Simulation summary

Compound & Symmetry & System & measured & Theory & Remark & Result \\
\hline
hcp platinum & P6$_{3}$/mmc, hexagonal & - & - & WC & doubtful: it includes the strain energy of another functional's geometry & E − E$_{fcc}$ 64.00 meV atom⁻¹ \\
AsNPbTi & P3m1, trigonal & - & - & PBEsol & - & average DOS within approximately ±0.2 eV of the Fermi level 0.457 states/eV per atom; average v$_{F}$ 6.859 10⁵ m/s \\
As & Pm-3m & - & - & PBE+D3(BJ) & doubtful & average DOS within approximately ±0.2 eV of the Fermi level 0.422 states/eV per atom \\
CuAu-type copper gallium diselenide & - & - & - & LDA & - & energy relative to the I-42d ordering 8.835 meV atom⁻¹ \\
N$_{6}$SnTi$_{5}$ & C2/m, monoclinic & +3% biaxial strain in the (001) plane & - & LDA & - & average DOS within approximately ±0.4 eV of the Fermi level 0.513 states/eV per atom \\
AsO$_{4}$W & I4$_{1}$/a, tetragonal & - & - & PBE & - & average DOS within approximately ±0.4 eV of the Fermi level 0.413 states/eV per atom \\
cadmium germanium nitride & P3m1, trigonal & - & - & PET-OMat-S (machine-learned potential) & - & incompressibility 113 GPa \\
MoReS$_{2}$Se$_{2}$ & P-6m2, hexagonal & -0.5% biaxial strain in the (0001) plane & - & r²SCAN+D3(BJ) & - & out-of-plane strain ε$_{⊥}$ for the (0001) orientation 0.399 % \\
CaO$_{6}$Sc$_{2}$Sn & R-3, rhombohedral & - & - & PBE & - & electron band mass 0.66 m_0 \\
C15 Fe$_{2}$Zr & Fd-3m, cubic & -1.5% uniaxial strain along [110] & - & PBE & - & computed bandgap 0.00 eV \\
Mo$_{2}$S$_{3}$Se & - & 2D form, +1.2% biaxial strain in its plane & - & PBEsol & doubtful & ionization potential (IP) 5.98 eV \\
tantalum digermanide & I4/mmm, tetragonal & - & - & PET-OMAD-S (machine-learned potential) & without LO-TO splitting & ω$_{max}$(Γ) 212 cm⁻¹ \\
AuPtSn$_{2}$ & P-3m1, trigonal & - & - & optB86b-vdW & - & computed bandgap 0.00 eV \\
B$_{2}$CMo$_{3}$ & Amm2, orthorhombic & - & - & r²SCAN+SOC & doubtful: it includes the strain energy of another functional's geometry & formation energy from the elements -0.07 eV atom⁻¹ \\
SSeZn$_{2}$ & P-4m2, tetragonal & - & - & PBE+D3(BJ) & - & electron band mass 0.14 m_0 \\
rutile-type tungsten dioxide & - & - & WO2 (P21/c): volume = 11.09 Å³/atom (diffraction) & r2SCAN & - & cell volume per atom 11.1 Å^3/atom \\